Computed values

When ZnCdGaAl$_3$O$_8$ in R3m ((0001) biaxial strain, ε = -1.5%) is calculated with DFT (PBEsol), the average volume per atom is 10.0 Å3/atom.
We ran DFT-LDA on tantalum tungsten carbide (Ta$_6$WC$_7$) in C2/m and found that its average volume per atom is 10.7 Å3/atom.
We ran DFT (PBE) on TiSnPt2S8 in C2/m (+2.4% biaxial strain in the (001) plane) and found that its average volume per atom is 22.4 Å3/atom.
When quartz (SiO$_2$) in P3$_2$21 ((0001) biaxial strain, ε = -1%) is calculated with PET-OMat-S (machine-learned potential), the average volume per atom is 13.1 Å3/atom. Measurements on unstrained SiO2 (P3121) find a volume of 12.58 Å³/atom (diffraction).
When TeSe$_5$ in P2 is calculated with PBE+D3(BJ), the average volume per atom is 25.5 Å3/atom.
When lanthanum silver oxide (LaAgO$_3$) in Pm-3m (P = 15 GPa) is calculated with DFT (PBEsol), the average volume per atom is 12.2 Å3/atom.
When SiGe in P3m1 is calculated with GFN1-xTB (tight binding), the average volume per atom is 23.1 Å3/atom.
We ran PET-OMat-S (machine-learned potential) on bct Sn in I4/mmm and found that its average volume per atom is 27.8 Å3/atom. Experiment gives it a volume of 29.51 Å³/atom (diffraction).